* 3C-AlN, pressure: 16 GPa: vdW-DF2 average volume per atom 10.1 Å³/atom; vs measured: AlN (P63mc) at ambient pressure: volume 10.43 Å³/atom (diffraction)
* triclinic AsGaSSe3 (No. 1): TM average volume per atom 25.5 Å³/atom